* LaSc$_3$As$_4$Se$_4$ (space group Pm), +0.75% biaxial strain in the (010) plane: DFT (PBEsol) cell volume per atom 20.7 Å³ per atom
* TlSeS (space group P2$_1$/c), at 1.5 GPa: PBEsol+D3 calculated minimum direct band gap 0.794 eV
* C$_5$N$_4$ (space group R3c), +1% biaxial strain in the (11-20) plane: rev-vdW-DF2 50th-percentile optical transition energy 7.929 eV, energy difference ΔE with respect to the unstrained lattice 0.004 meV per atom, mean in-plane stress (negative in compression) 0.258 GPa
* CsLaSn$_2$O$_6$ (space group P4/mmm), -1.5% uniaxial strain along [001]: r2SCAN meta-GGA cell length a 4.139 angstrom, unit-cell parameter c 8.099 angstrom, ρ$_{calc}$ 7.244 g/cm³, average nearest-neighbor distance 2.208 angstrom, shortest bond length from Sn to its first coordination sphere 2.022 angstrom, longest Sn–neighbour distance in the first coordination sphere 2.092 angstrom
* CsSrBi (space group P4/nmm), at 2 GPa: DFT (PBEsol) average electron effective mass 0.17 m_e
* Sc$_5$In$_4$Ge (space group P4/mmm), +1.5% biaxial strain in the (110) plane: DFT (PBEsol) DOS within ~0.2 eV of E$_F$ 1.090 states/eV per atom, energy difference ΔE with respect to the unstrained lattice 3.422 meV per atom, mean in-plane stress (negative in compression) 1.865 GPa
* Zr$_2$VRh$_3$ (space group Immm): PET-OMat-S (machine-learned potential) VRH shear modulus G 40.24 GPa, Young's modulus (Voigt–Reuss–Hill average) 111.9 GPa, polycrystalline Poisson's ratio ν (Hill average) 0.391, longitudinal sound speed in the polycrystalline material 5.033 km s⁻¹, transverse sound velocity v$_t$ of the polycrystalline aggregate 2.132 km s⁻¹, elastic-constant Debye temperature T$_D$ 279.4 K
* Pd$_{12}$AuPb$_3$ (space group P4/mmm): WC (remark: doubtful: it includes the strain energy of another functional's geometry) formation enthalpy -0.22 eV atom⁻¹
* NpCr2Ge2 (space group I4/mmm): PBEsol+U net spin moment 0.75 μB/atom
* TiPdGe (space group Pnma), +1% uniaxial strain along [001], other dimensions held: DFT (PBEsol) energy difference ΔE with respect to the unstrained lattice 1.343 meV per atom, axial stress under uniaxial loading (tensile positive) 2.955 GPa
* BaPd$_2$O$_4$ (space group P2$_1$/m): mBEEF average electron effective mass 1.88 m_e
* lead tetragermanate (space group C2), +3.6% uniaxial strain along [100]: HSEsol calculated minimum direct band gap 5.256 eV
* BaPtTeS6 (space group P-31c): MS0 total-energy difference E − E(ordered P312) 0.051 meV per atom
* Hf$_4$NiPd$_7$Al$_4$ (space group P$\bar{4}$3m): DFT (PBEsol) DOS within ~0.4 eV of E$_F$ 0.564 states/eV per atom
* litharge (lead monoxide), +2% uniaxial strain along [100]: HSE06 hybrid DFT average electron effective mass 0.32 m_e
* SrMgZnF$_6$ (space group P312), +1% biaxial strain in the (0001) plane: DFT (PBEsol) energy difference ΔE with respect to the unstrained lattice 1.070 meV per atom, mean in-plane stress (negative in compression) 1.066 GPa
* Pt$_8$Cd (space group I4/mmm): GFN1-xTB (tight binding) (remark: without LO-TO splitting) highest-frequency Γ mode without LO–TO splitting 133 1/cm
* FeRh2Al3 (space group P4/mmm): HSE06 hybrid DFT minimum optical phonon frequency ω$_{min}$ at the Γ point (imaginary modes negative) 128.1 1/cm
* scandium oxyiodide (space group C2/m): r2SCAN+D3(BJ) average electron effective mass 1.57 m_e
* Sr3Ir (space group P6322): r2SCAN meta-GGA cell volume per atom 40.6 Å³ per atom
* Fe$_5$Co$_2$Pt (space group R3m), +4.5% biaxial strain in the (0001) plane: HSE06 hybrid DFT cell volume per atom 13.6 Å³ per atom
* Pt$_3$Mg (space group I4/mmm): EAM (force field) cell volume per atom 15.6 Å³ per atom [measured: Pt3Mg (P4/mmm): volume 14.00 Å³/atom (diffraction)]
* IrCuAl (space group Imma): WC DOS within ~0.2 eV of E$_F$ 0.441 states/eV per atom
* C$_{10}$H$_{10}$FeN$_4$O$_{10}$ (space group P$\bar{1}$): optB88-vdW largest atomic spin magnetic moment 1.888 μB
* Au (space group Fm-3m), -1.5% biaxial strain in the (111) plane: rSCAN DOS within ~0.2 eV of E$_F$ 0.269 states/eV per atom, average Fermi velocity 14.33 10⁵ m/s, mean in-plane stress (negative in compression) -2.382 GPa
* Cd$_2$AsCl (space group R3m): HSEsol calculated energy gap 0.00 eV
* Co$_2$Pt$_2$PdNi (space group P4mm): EAM (force field) K$_0$ 207 GPa
* Ti8AsP3Sb4 (space group I4/mmm): SCAN+rVV10 (remark: doubtful: it includes the strain energy of another functional's geometry) formation enthalpy -0.62 eV atom⁻¹
* HfAl$_2$Ga$_6$ (space group P6/mmm): SevenNet-0 (machine-learned potential) stiffness matrix element C11 73.94 GPa, stiffness matrix element C12 85.87 GPa, stiffness matrix element C13 58.96 GPa, stiffness matrix element C33 94.09 GPa, stiffness matrix element C44 -0.86 GPa
* ZrTaNb (space group P3m1): MS1 DOS within ~0.2 eV of E$_F$ 1.318 states/eV per atom, average Fermi velocity 2.948 10⁵ m/s
* IrCo$_5$Ag$_2$ (space group Amm2): DFT (PBEsol) cell volume per atom 12.6 Å³ per atom
* CuAl2-type dimolybdenum boride: HSE06 hybrid DFT DOS within ~0.2 eV of E$_F$ 0.497 states/eV per atom